Computed values

Calculations on cubic SrTiO3 (Pm-3m) (at 4.5 GPa) with DFT-PBE yield a ⟨ε<sub>∞</sub>⟩ of 6.176, a static refractive index n(0) averaged over directions of 2.485 and a double refraction (n<sub>e</sub> − n<sub>o</sub>) of 0.000. Experimentally, SrTiO3 (cubic, Pm-3m) at ambient pressure has a refractive index of 2.41 (298 K). Experimentally, SrTiO3 (perovskite, Pm-3m) at ambient pressure has an electronic permittivity of 5.2. Experimentally, SrTiO3 (phase not stated) at ambient pressure has a size of the birefringence of 0.001 (single crystal, 99% 18O-substituted, ferroelectric, approximate low-temperature maximum, zero field, rotating analyzer). With DFT (LDA), we obtain for lonsdaleite Ge a mean atomic volume of 22.1 Å3/atom. Experiment gives Ge (Fd-3m) a volume of 22.64 Å³/atom (298 K, diffraction).